First-principles data

Crystal  Symmetry  Functional  Remark  V/N [Å³/atom]  observed
SnCo2Sc  Fm-3m, cubic  HSE  doubtful  16.3  volume 14.81 Å³/atom (diffraction)